Computed values

Formula	Symmetry	Theory	Remark	Result	observed
CoNi2Cu	I-4m2, #119	MS2	doubtful: it includes the strain energy of another functional's geometry	formation energy 0.0 eV atom⁻¹	-
CaCdCl4	C2/m, #12	PBEsol+D3	-	formation energy -2.1 eV atom⁻¹	-
B2NP	Pmm2, #25	SevenNet-0+D3(BJ) (machine-learned potential)	doubtful: it relaxed to a cell whose proportions differ from the given one's by over 8%	cell volume per atom 13 Å^3/atom	-
Mn2CoSn	F-43m, #216	LDA	-	net magnetization 1.7 μ_B/atom	saturation moment per atom = 0.745 μB (polycrystal, 5 K, SQUID)
Tm3Mn3Sb4	Fdd2, #43	PBE	-	formation energy -0.4 eV atom⁻¹	-
MgSnO2	I4mm, #107	PBEsol+D3(BJ)	-	calculated band gap 1.9 eV	-
CaF2	P4/mmm, #123	PBE+D4	-	cell volume per atom 14 Å^3/atom	CaF2 (Fm-3m): volume = 13.59 Å³/atom (diffraction)
Ca2Cl3Br	P-6m2, #187	PBE	-	static relative permittivity 8	-